## Co3NiP4 (Pm)
r2SCAN results
mean Bader basin volume (Co): 9.4 Å³
mean Bader basin volume (Ni): 9.6 Å³
mean Bader basin volume (P): 13.5 Å³

## Mg₆GaO₈ (Fm-3m)
r2SCAN results
electrons per atom (filled shells, Ga 4s): 0.5
band centre from the Fermi level (filled shells, Ga 4s): -5.18 eV
electrons per atom (filled shells, Ga 4p): 0.7
band centre from the Fermi level (filled shells, Ga 4p): -3.49 eV
electrons per atom (filled shells, O 2p): 5.3
band centre from the Fermi level (filled shells, O 2p): -1.97 eV

## CaLaAu₂Zn₂ (P-3m1)
r2SCAN results
formation energy: -0.67 eV/atom

## La₂MgZn₅ (Cmcm)
r2SCAN results
mean Bader basin volume (La): 25.8 Å³
mean Bader basin volume (Mg): 13.2 Å³
mean Bader basin volume (Zn): 21.9 Å³

## PtAgBi (F-43m)
r2SCAN results
plasma frequency: 6.14 eV
rms Fermi velocity: 9.08 ×10⁵ m/s
resistivity times mean free path: 11.9 ×10⁻¹⁶ Ω m²

## C₆H₄Cl₂CuN₂ (P2₁/c)
r2SCAN+rVV10 results
volume: 13.0 Å³/atom
lab value: volume 13.65 Å³/atom (298 K, diffraction)

## HfZr₂TiO (P4/mmm)
r2SCAN results
volume: 17.4 Å³/atom

## TiVFe₂ (Fm-3m)
r2SCAN results
interband ε2 (0.5 eV): 42
interband ε2 (0.75 eV): 37
interband ε2 (1 eV): 30
interband ε2 (1.25 eV): 27
interband ε2 (1.5 eV): 26
interband ε2 (2 eV): 19